Formula	Symmetry	System	Functional	Remark	Mean atomic volume [A^3/atom]	lab value
δ-NbN	-	-	LDA	-	10.3	volume 10.47 Å³/atom (diffraction)
trigonal Ga2AlSb3	P3m1, No. 156	-	PET-OMAD-S (machine-learned potential)	-	28.7	-
monoclinic CuGaBr4	C2/m, No. 12	-	LDA	-	22.6	-
WS3	P4/nmm	-	PBE	-	33.5	-
rhombohedral ordered Sn0.25Si0.75	R3m, No. 160	-	SCAN	-	23.3	-
BaGaGeH	P3m1	+4.5% biaxial strain in the (11-20) plane	r²SCAN	-	23.0	-
hexagonal Cu3PSb	P-6m2, No. 187	-	PBEsol	-	18.4	-
tetragonal ordered GeS0.5Se0.25Te0.25	I-4m2, No. 119	-	MACE-MPA-0 (machine-learned potential)	-	22.6	-
ScGaO3	R32	at 16 GPa	PBEsol+D3(BJ)	-	9.8	-
hexagonal NiSe	-	-1% (0001) biaxial strain	PBE	-	15.3	unstrained NiSe (P63/mmc): volume 15.55 Å³/atom (diffraction)
Mg3SeTe2	I-4m2	-	PBEsol	-	30.8	-
Co4N	Pm-3m	-	PBEsol	-	9.9	-
CsCl-type NiAl	-	under 2 GPa pressure	LDA	-	11.1	NiAl (Pm-3m) at ambient pressure: volume 11.96 Å³/atom (diffraction)
Mg4As2S	P3m1	P3m1 order with 25% unlike pairs	PBE	-	27.3	-
CrMoN2	P-6m2	-	PBEsol	not the ground state	8.9	-
Mg4SnSiO8	F-43m	+3% biaxial strain in the (001) plane	PBE	-	11.1	-
cubic LiZrPt2	Fm-3m, No. 225	under 6 GPa pressure	PW91	-	16.0	-
orthorhombic Cu2NiSn	Cmcm, No. 63	-	PBEsol	-	13.5	Cu2NiSn (Fm-3m): volume 13.26 Å³/atom (diffraction)
rhombohedral PbCdSe2	R-3m, No. 166	under 1 GPa pressure	r²SCAN	-	25.7	-
trigonal ordered InP0.5As0.5	P3m1, No. 156	-	r²SCAN	-	27.0	-
monoclinic ordered Hf0.25Ti0.75O2	C2/m, No. 12	+1% (100) biaxial strain	GFN1-xTB (tight binding)	-	9.8	-
HfTiNbVN4	P2/m	-	PBEsol	-	10.0	-
monoclinic ordered Ta0.5Nb0.5AsO5	Pm, No. 6	-	PET-OMat-S+D3(BJ) (machine-learned potential)	-	11.7	-
hexagonal Au2HgIn	P-6m2, No. 187	under 0.5 GPa pressure	CHGNet 0.3.0 (machine-learned potential)	-	23.3	-
NaTl	Fd-3m	-	PET-OMat-S (machine-learned potential)	-	28.0	volume 25.97 Å³/atom (diffraction)
rhombohedral BiSb3Te6	R3m, No. 160	+1% (0001) biaxial strain	PBE+D3(BJ)	-	32.3	-
rhombohedral AgCuPdSn	R3m, No. 160	under 3 GPa pressure	PET-OMAD-S (machine-learned potential)	-	15.5	-
cubic CaSi	Fm-3m, No. 225	-	PBE	-	27.8	CaSi (Cmcm): volume 24.22 Å³/atom (diffraction)
orthorhombic HfNb5N6	Cmmm, No. 65	-	WC	-	10.8	-
orthorhombic KBiSn2O6	Amm2, No. 38	-	PBEsol	-	13.7	-
orthorhombic ordered Ba0.5Sr0.5HfO3	Amm2, No. 38	-	SevenNet-l3i5+D3(BJ) (machine-learned potential)	doubtful	14.3	-
orthorhombic Ba4HfV3O12	Cmmm, No. 65	-	PBE+U	-	13.4	-